Calculated properties

At the LDA level, ordered ZnTe₀.₅Se₀.₅ in R-3m, no. 166 shows a near-Fermi-level density of states (DOS, window half-width ≈ 0.2 eV) of 0.282 states/eV per atom and an average Fermi velocity of 6.351 10⁵ m/s.

According to r²SCAN, Na in Im-3m, no. 229 has a near-Fermi-level density of states (DOS, window half-width ≈ 0.2 eV) of 0.443 states/eV per atom, an average Fermi velocity of 11.20 10⁵ m/s, a Voigt–Reuss–Hill shear modulus of 2.87 GPa, a Young's modulus E in the Hill approximation of 7.66 GPa, a single-crystal elastic constant C11 of 8.80 GPa and a single-crystal elastic constant C12 of 7.22 GPa. In the lab, Na (Im-3m) shows a shear modulus of 2.1 GPa (Voigt-Reuss-Hill average of measured elastic constants), a Young's modulus of 6.8 GPa (bcc), a C11 of 7.39 GPa (cubic, single crystal, 299 K) and a C12 of 6.22 GPa (cubic, single crystal, 299 K).